MnRhO₄ (P2₁/c) by r2SCAN+U => volume 9.8 Å³/atom
Co₂Pd (Pnma) by r²SCAN => volume 12.3 Å³/atom
LiZnP3O9 (P212121) by r²SCAN => volume 11.0 Å³/atom [measured: volume 10.94 Å³/atom (296 K, diffraction)]
Ag₂CO₃ (P31c) by r²SCAN => volume 12.8 Å³/atom [measured: Ag2CO3 (P21/m): volume 12.57 Å³/atom (diffraction)]
Mg2Co2In (Immm) by r²SCAN => volume 16.9 Å³/atom
Cs₂AlPu₃O₁₂ (R3̄m) by r²SCAN => volume 16.7 Å³/atom
FrSb₂Se₄ (P1̄) by r2SCAN+rVV10 => volume 31.7 Å³/atom
Ba₄CrPa₃O₁₂ (Im3̄m) by r²SCAN => volume 16.4 Å³/atom
CaMgMo₂O₈ (I4̄m2) by r²SCAN => volume 13.7 Å³/atom
Hf₄SiN₂ (Cmcm) by r²SCAN => volume 14.7 Å³/atom
Li8CuN3 (C2/m) by r²SCAN => volume 10.7 Å³/atom
Y₃ScSe₄ (Cmmm) by r²SCAN => volume 23.0 Å³/atom
(VO)₃(AsO₄)₂·2H₂O (P1̄) by r2SCAN+U => volume 10.6 Å³/atom
ZnCoO₃ (P1̄) by r2SCAN+U => volume 9.4 Å³/atom
Rb₂MoIBr₅ (I4mm) by r2SCAN+U+rVV10 => volume 33.6 Å³/atom
Y2Co3Al9 (Cmcm) by r²SCAN => volume 15.5 Å³/atom [measured: volume 15.83 Å³/atom (diffraction)]
Ag₃SiTe₄ (Pmn2₁) by r2SCAN+rVV10 => volume 29.8 Å³/atom
Rb₂PdCl₄ (P4/mmm) by r2SCAN+rVV10 => volume 31.4 Å³/atom
Mg6InSn (P4/mmm) by r²SCAN => volume 22.2 Å³/atom
VIr₆Al₅ (Immm) by r²SCAN => volume 13.6 Å³/atom
NaHS4 (P-1) by r2SCAN+rVV10 => volume 22.5 Å³/atom
Sr₂NCl₃ (C2/m) by r2SCAN+rVV10 => volume 23.8 Å³/atom
FeGa₂S₄ (I4̄) by r²SCAN => volume 21.2 Å³/atom [measured: FeGa2S4 (P-3m1): volume 19.91 Å³/atom (diffraction)]
C11H8Cl2CuN2O (P-1) by r2SCAN+rVV10 => volume 10.9 Å³/atom